Simulation summary

[revTPSS] ceria (CeO2) [Fm-3m], +0.75% uniaxial strain along [001]: atomic volume = 13 Å³ per atom; vs experiment: unstrained CeO2 (Fm-3m): volume 13.18 Å³/atom (298 K, diffraction)
[vdW-DF-C09] Zn5S2Se2Te [R3m]: atomic volume = 23 Å³ per atom
[vdW-DF] Ir5Ni [P4/mmm]: atomic volume = 14 Å³ per atom
[DFT-r2SCAN] TaNb3AsBi3 [Pmm2]: atomic volume = 22 Å³ per atom
[SevenNet-0 (machine-learned potential)] Ba4Pd4TeSe3 [Imm2]: atomic volume = 28 Å³ per atom
[N12] BaSrAg2P2 [P-3m1], -1.2% biaxial strain in the (0001) plane: atomic volume = 23 Å³ per atom
[DFT-r2SCAN] VPdNi2Ge2 [P4mm], at 15 GPa: atomic volume = 12 Å³ per atom
[r2SCAN+rVV10] Ru8Ga [I4/mmm]: atomic volume = 14 Å³ per atom
[PET-MAD-S 1.6 (machine-learned potential)] Ca2HfZrSbP3 [Pm], -0.5% biaxial strain in the (001) plane: atomic volume = 23 Å³ per atom
[vdW-DF3-opt2] Zn2GeTe4 [I-4]: atomic volume = 30 Å³ per atom
[r2SCAN+SOC] Nb4ZnC2P [P-6m2]: atomic volume = 14 Å³ per atom
[DFT-PBEsol] Cs3AgMoWO8 [P3m1]: atomic volume = 20 Å³ per atom
[DFT-r2SCAN] LiNbSeO6 [R3]: atomic volume = 10 Å³ per atom
[DFT-r2SCAN] ScPt2Ga [P63/mmc]: atomic volume = 17 Å³ per atom
[SevenNet-l3i5 (machine-learned potential)] Ba4CoCuAg2N2 [I4/mmm]: atomic volume = 26 Å³ per atom
[r2SCAN+SOC] ScV2N [Cmmm]: atomic volume = 13 Å³ per atom
[DFT-r2SCAN] Sr4Te3 [R-3m]: atomic volume = 41 Å³ per atom
[DFT-PBEsol] ordered HgSe0.4Te0.6 [R3m], +0.75% uniaxial strain along [1-100]: atomic volume = 32 Å³ per atom
[DFT-r2SCAN] ZrRuPdSi2 [I-4m2]: atomic volume = 15 Å³ per atom
[DFT-r2SCAN] L12 TiPt3 [Pm-3m]: atomic volume = 15 Å³ per atom; vs experiment: volume 14.80 Å³/atom (diffraction)
[N12] WPt2Ni [I-4m2]: atomic volume = 14 Å³ per atom
[SOGGA] ordered Mo0.25W0.75 [P4/mmm]: atomic volume = 16 Å³ per atom
[revTPSS] SrNiSeO6 [P312], at 6 GPa: atomic volume = 12 Å³ per atom
[DFT-r2SCAN] Al4PtNi [P2/m]: atomic volume = 14 Å³ per atom